{"compound": "Mg-Cd-In-Bi compound Mg3CdIn2Bi2", "space_group": "Fmmm", "method": "SevenNet-0 (machine-learned potential)", "energy of formation [eV per atom]": -0.06}
{"compound": "Sb6WO12", "space_group": "R-3", "method": "DSH", "calculated band gap [eV]": 4.32}
{"compound": "Ru-Rh compound RuRh", "space_group": "P-6m2", "method": "HSE", "density of states within about 0.2 eV of the Fermi level [states/eV per atom]": 0.797, "mean Fermi velocity [10⁵ m/s]": 6.165}
{"compound": "Mg-Ir compound MgIr3", "space_group": "Imm2", "system": "-0.75% (001) biaxial strain", "method": "MS-B86bl", "density of states within about 0.2 eV of the Fermi level [states/eV per atom]": 0.451, "mean Fermi velocity [10⁵ m/s]": 5.606, "energy relative to the unstrained cell [meV/atom]": 2.741, "mean in-plane stress, positive in tension [GPa]": -4.161}
{"compound": "CsCl-type caesium iodide", "space_group": "Pm-3m", "system": "at p = 2 GPa", "method": "LDA", "volume [Å³ per atom]": 39.1, "measured": "CsI (Pm-3m) at ambient pressure: volume = 47.62 Å³/atom (diffraction)"}
{"compound": "Pb4SnS4Se", "space_group": "R-3m", "method": "HISS", "calculated smallest direct gap [eV]": 0.691}
{"compound": "KRbNaBiF6", "space_group": "F-43m", "system": "fixed KRbNaInF6 cell", "method": "HSE06+BSE", "binding energy of the lowest direct exciton [eV]": 1.835, "energy of the lowest bright exciton [eV]": 4.640, "refractive index at 589 nm with excitons": 1.659}
{"compound": "2H-SnS2", "space_group": "P-3m1", "system": "+1.5% shear strain between [11-20] and [1-100]", "method": "PBEsol on HSE06 bands + SOC", "electron mobility at 300 K (mean over directions) [cm²/(V s)]": 68.39, "measured": "unstrained SnS2 (P-3m1): electron mobility = 50 cm²/(V s) (single crystal)"}